When SnCu2Ag in Pm is calculated with PBE+D3(BJ), the E_form is 0.1 eV/atom.
When ZnSe in P3m1 (in the unit cell of ZnS) is calculated with revPBE, the electron effective mass is 0.13 mₑ. As measured, unstrained ZnSe (zincblende, F-43m) has an electron mass of 0.145 m_e (300 K).
We ran r2SCAN on Mn2RbCsF10 in Pmc2_1 and found that its largest local magnetic moment (spin contribution) is 2.800 Bohr magnetons.
We ran HSE06@PBE on tetragonal rutile SnO2 and found that its calculated bandgap energy is 2.3 eV. In the lab, it shows a band gap of 3.5 eV (rutile).
We ran PBEsol on TiMnLa2O6 in Fm-3m (remark: without LO-TO splitting) and found that its maximum zone-center phonon frequency (no LO-TO splitting) is 751 1/cm.
We ran PBEsol on SnGe3O8 in Immm (remark: doubtful) and found that its low-frequency dielectric constant is 16.
We ran LDA on Co3Ta in Pm-3m (in the unit cell of TaRu3) and found that its net magnetic moment μ is 0.5 μB/atom.
When wurtzite AlSb is calculated with MS2, the calculated bandgap energy is 1.4 eV. In experiments on AlSb (F-43m), the band gap is 1.68 eV (27 K).
When Sn7Si in P3m1 is calculated with PBE, the elastic stiffness constant C44 is 19.18 GPa, the Poisson's ratio (Voigt–Reuss–Hill average) is 0.267, the empirically estimated Vickers hardness is 3.268 GPa, the longitudinal sound speed in the polycrystalline material is 3.627 km/s, the transverse sound velocity vt of the polycrystalline aggregate is 2.046 km/s and the Debye temperature from elastic constants is 208.2 K.
We ran EAM (force field) on Ni2PdCo in Pmm2 (-1.2% biaxial strain parallel to (010)) and found that its cell volume per atom is 12 Å³/atom.
We ran r2SCAN on PdPtSi2 in Cc (remark: doubtful: it includes the strain energy of another functional's geometry) and found that its E_form is -0.6 eV/atom.
We ran PET-MAD-S 1.6 (machine-learned potential) on rock-salt BiSc (+0.5% uniaxial deformation along [111]) and found that its cell volume per atom is 27 Å³/atom.
We ran WC on VN in P6_3mc (in the unit cell of AlN) and found that its electronic DOS in a window of about ±0.2 eV centered on the Fermi energy is 0.818 states/eV per atom and its average band velocity magnitude at EF is 3.174 10⁵ m/s.
When WMo3N4 in P-3m1 is calculated with WC, the calculated bandgap energy is 0.0 eV.
We ran PBE+D3 on Al4P2AsSb in P-42m (-3.6% axial strain along [110] at fixed cross-section) and found that its energy relative to the unstrained structure is 13.26 meV per atom and its σ_uniaxial (tensile > 0) is -5.105 GPa.
We ran r2SCAN on Al2ScInS6 in Cm and found that its electron effective mass is 0.46 mₑ.